Experiment gives MnAs (Pnma) a volume of 16.73 Å³/atom (diffraction). manganese monoarsenide in P63/mmc was studied in MACE-MPA-0 (machine-learned potential), where its volume equals 16.5 Å³ per atom.

Within r²SCAN+rVV10, ordered ZnSe0.5Te0.5 in P3m1 is found to have a volume of 25.3 Å³ per atom.